According to DFT (LDA), Li2SO4·H2O (space group P2_1) has a ΔH_f of -1.93 eV atom⁻¹. As measured, Li2SO4·H2O (P21) has a formation enthalpy of -1736 kJ/mol for Li2SO4(H2O) (298.15 K). According to r2SCAN+rVV10, antimony selenoiodide (space group Pnma) has a lattice parameter a of 8.835 Å, a unit cell dimension b of 4.141 Å and a lattice parameter c of 10.497 Å. Experimentally, SbSeI (Pnma) has a = 8.708, b = 4.131, c = 10.422 Å (on the paper's own axes).